DFT results

crystal & symmetry & experiment & functional & result \\
\hline
AgZn$_7$ & Fm$\bar{3}$m & - & r2SCAN & electrical resistivity of a square nanowire 8 nm wide at 300 K (r2SCAN, with any SOC correction) 17.8 μΩ·cm; r2SCAN Drude scattering time τ of electrons at 300 K, including any SOC correction 7.8 fs; r2SCAN Ziman electron-phonon resistivity at 77 K, SOC-corrected where applicable 1.40 μΩ·cm; ħω_p (r2SCAN, incl. any SOC correction) 9.46 eV; phonon-limited TCR at 300 K (r2SCAN, including any SOC correction) 0.347 % per K; ρ$_{max}$/ρ$_{min}$ over directions (r2SCAN, SOC-corrected where applicable) 1.00 \\
Zr$_4$RhSi & P4/mcc & - & r2SCAN & electrical resistivity of a square nanowire 8 nm wide at 300 K (r2SCAN, with any SOC correction) 79.3 μΩ·cm; r2SCAN Drude scattering time τ of electrons at 300 K, including any SOC correction 6.1 fs; r2SCAN Ziman electron-phonon resistivity at 77 K, SOC-corrected where applicable 19.96 μΩ·cm; ħω_p (r2SCAN, incl. any SOC correction) 2.71 eV; phonon-limited TCR at 300 K (r2SCAN, including any SOC correction) 0.353 % per K; maximum-to-minimum directional resistivity ratio 2.09 \\
Nb$_3$Mo$_2$Ru & Cmmm & - & r2SCAN & electrical resistivity of a square nanowire 8 nm wide at 300 K (r2SCAN, with any SOC correction) 25.0 μΩ·cm; r2SCAN Drude scattering time τ of electrons at 300 K, including any SOC correction 13.6 fs; r2SCAN Ziman electron-phonon resistivity at 77 K, SOC-corrected where applicable 1.53 μΩ·cm; ħω_p (r2SCAN, incl. any SOC correction) 5.26 eV; phonon-limited TCR at 300 K (r2SCAN, including any SOC correction) 0.377 % per K; ρ$_{max}$/ρ$_{min}$ over directions (r2SCAN, SOC-corrected where applicable) 1.08 \\
Li$_3$Pd$_4$ & R$\bar{3}$ & - & r2SCAN & electrical resistivity of a square nanowire 8 nm wide at 300 K (r2SCAN, with any SOC correction) 31.4 μΩ·cm; r2SCAN Drude scattering time τ of electrons at 300 K, including any SOC correction 20.0 fs; r2SCAN Ziman electron-phonon resistivity at 77 K, SOC-corrected where applicable 2.76 μΩ·cm; ħω_p (r2SCAN, incl. any SOC correction) 4.19 eV; phonon-limited TCR at 300 K (r2SCAN, including any SOC correction) 0.354 % per K; maximum-to-minimum directional resistivity ratio 1.07 \\
BaPd$_2$P$_2$ & I4/mmm & - & r2SCAN & electrical resistivity of a square nanowire 8 nm wide at 300 K (r2SCAN, with any SOC correction) 58.6 μΩ·cm; electron momentum relaxation time at 300 K (Drude model) 2.81 fs; r2SCAN Ziman electron-phonon resistivity at 77 K, SOC-corrected where applicable 18.54 μΩ·cm; unscreened plasma frequency ω$_p$ from the r²SCAN functional 4.71 eV; phonon-limited TCR at 300 K (r2SCAN, including any SOC correction) 0.340 % per K; ρ$_{max}$/ρ$_{min}$ over directions (r2SCAN, SOC-corrected where applicable) 2.40 \\
Zr$_2$RuSi$_2$ & C2/m & - & r2SCAN & electrical resistivity of a square nanowire 8 nm wide at 300 K (r2SCAN, with any SOC correction) 78.9 μΩ·cm; r2SCAN Drude scattering time τ of electrons at 300 K, including any SOC correction 12.2 fs; r2SCAN Ziman electron-phonon resistivity at 77 K, SOC-corrected where applicable 7.68 μΩ·cm; ħω_p (r2SCAN, incl. any SOC correction) 2.62 eV; phonon-limited TCR at 300 K (r2SCAN, including any SOC correction) 0.378 % per K; maximum-to-minimum directional resistivity ratio 1.71 \\
Sc6S5 & C2/m & - & r2SCAN & electrical resistivity of a square nanowire 8 nm wide at 300 K (r2SCAN, with any SOC correction) 94.4 μΩ·cm; r2SCAN Drude scattering time τ of electrons at 300 K, including any SOC correction 12.9 fs; phonon contribution to the electrical resistivity at 77 K (Ziman formula) 7.58 μΩ·cm; ħω_p (r2SCAN, incl. any SOC correction) 2.44 eV; phonon-limited TCR at 300 K (r2SCAN, including any SOC correction) 0.384 % per K; ρ$_{max}$/ρ$_{min}$ over directions (r2SCAN, SOC-corrected where applicable) 1.08 \\
Zr$_2$BN & Cmcm & - & r2SCAN & electrical resistivity of a square nanowire 8 nm wide at 300 K (r2SCAN, with any SOC correction) 41.4 μΩ·cm; r2SCAN Drude scattering time τ of electrons at 300 K, including any SOC correction 10.7 fs; r2SCAN Ziman electron-phonon resistivity at 77 K, SOC-corrected where applicable 2.76 μΩ·cm; ħω_p (r2SCAN, incl. any SOC correction) 3.79 eV; phonon-limited TCR at 300 K (r2SCAN, including any SOC correction) 0.440 % per K; maximum-to-minimum directional resistivity ratio 1.46 \\
YMg$_3$Ga$_2$ & Immm & - & r2SCAN & electrical resistivity of a square nanowire 8 nm wide at 300 K (r2SCAN, with any SOC correction) 117.1 μΩ·cm; r2SCAN Drude scattering time τ of electrons at 300 K, including any SOC correction 9.7 fs; r2SCAN Ziman electron-phonon resistivity at 77 K, SOC-corrected where applicable 14.72 μΩ·cm; ħω_p (r2SCAN, incl. any SOC correction) 2.52 eV; phonon-limited TCR at 300 K (r2SCAN, including any SOC correction) 0.353 % per K; ρ$_{max}$/ρ$_{min}$ over directions (r2SCAN, SOC-corrected where applicable) 1.12 \\
delta-Pd$_2$Al$_3$ & P$\bar{3}$m1 & - & r2SCAN & electrical resistivity of a square nanowire 8 nm wide at 300 K (r2SCAN, with any SOC correction) 20.4 μΩ·cm; electron momentum relaxation time at 300 K (Drude model) 22.4 fs; r2SCAN Ziman electron-phonon resistivity at 77 K, SOC-corrected where applicable 0.74 μΩ·cm; unscreened plasma frequency ω$_p$ from the r²SCAN functional 5.90 eV; phonon-limited TCR at 300 K (r2SCAN, including any SOC correction) 0.387 % per K; ρ$_{max}$/ρ$_{min}$ over directions (r2SCAN, SOC-corrected where applicable) 1.38 \\
B31 NiSi & - & plasma energy = 3.8 eV (Drude fit to optical constants) & r2SCAN & electrical resistivity of a square nanowire 8 nm wide at 300 K (r2SCAN, with any SOC correction) 16.8 μΩ·cm; electron momentum relaxation time at 300 K (Drude model) 18.3 fs; r2SCAN Ziman electron-phonon resistivity at 77 K, SOC-corrected where applicable 1.00 μΩ·cm; unscreened plasma frequency ω$_p$ from the r²SCAN functional 5.41 eV; phonon-limited TCR at 300 K (r2SCAN, including any SOC correction) 0.392 % per K; ρ$_{max}$/ρ$_{min}$ over directions (r2SCAN, SOC-corrected where applicable) 1.08 \\
LaIn$_4$ & Imma & - & r2SCAN & electrical resistivity of a square nanowire 8 nm wide at 300 K (r2SCAN, with any SOC correction) 45.9 μΩ·cm; electron momentum relaxation time at 300 K (Drude model) 7.9 fs; r2SCAN Ziman electron-phonon resistivity at 77 K, SOC-corrected where applicable 8.30 μΩ·cm; unscreened plasma frequency ω$_p$ from the r²SCAN functional 4.02 eV; phonon-limited TCR at 300 K (r2SCAN, including any SOC correction) 0.342 % per K; ρ$_{max}$/ρ$_{min}$ over directions (r2SCAN, SOC-corrected where applicable) 1.50 \\
Y$_2$CuGaGe$_2$ & Pmm2 & - & r2SCAN & electrical resistivity of a square nanowire 8 nm wide at 300 K (r2SCAN, with any SOC correction) 47.8 μΩ·cm; r2SCAN Drude scattering time τ of electrons at 300 K, including any SOC correction 8.3 fs; r2SCAN Ziman electron-phonon resistivity at 77 K, SOC-corrected where applicable 7.93 μΩ·cm; unscreened plasma frequency ω$_p$ from the r²SCAN functional 3.75 eV; phonon-limited TCR at 300 K (r2SCAN, including any SOC correction) 0.350 % per K; ρ$_{max}$/ρ$_{min}$ over directions (r2SCAN, SOC-corrected where applicable) 1.77 \\
Mg2ZnAl3 & R-3m & - & r2SCAN & electrical resistivity of a square nanowire 8 nm wide at 300 K (r2SCAN, with any SOC correction) 15.7 μΩ·cm; r2SCAN Drude scattering time τ of electrons at 300 K, including any SOC correction 7.6 fs; r2SCAN Ziman electron-phonon resistivity at 77 K, SOC-corrected where applicable 1.25 μΩ·cm; ħω_p (r2SCAN, incl. any SOC correction) 8.60 eV; phonon-limited temperature coefficient of resistivity α (300 K) 0.372 % per K; ρ$_{max}$/ρ$_{min}$ over directions (r2SCAN, SOC-corrected where applicable) 1.38 \\
Nb5Si3 & I4/mcm & - & r2SCAN & electrical resistivity of a square nanowire 8 nm wide at 300 K (r2SCAN, with any SOC correction) 42.9 μΩ·cm; electron momentum relaxation time at 300 K (Drude model) 13.8 fs; r2SCAN Ziman electron-phonon resistivity at 77 K, SOC-corrected where applicable 2.73 μΩ·cm; unscreened plasma frequency ω$_p$ from the r²SCAN functional 3.73 eV; phonon-limited TCR at 300 K (r2SCAN, including any SOC correction) 0.388 % per K; ρ$_{max}$/ρ$_{min}$ over directions (r2SCAN, SOC-corrected where applicable) 1.09 \\
LaRh$_3$B$_2$ & P6/mmm & - & r2SCAN & electrical resistivity of a square nanowire 8 nm wide at 300 K (r2SCAN, with any SOC correction) 18.4 μΩ·cm; r2SCAN Drude scattering time τ of electrons at 300 K, including any SOC correction 5.8 fs; r2SCAN Ziman electron-phonon resistivity at 77 K, SOC-corrected where applicable 5.60 μΩ·cm; ħω_p (r2SCAN, incl. any SOC correction) 5.16 eV; phonon-limited temperature coefficient of resistivity α (300 K) 0.372 % per K; ρ$_{max}$/ρ$_{min}$ over directions (r2SCAN, SOC-corrected where applicable) 4.39 \\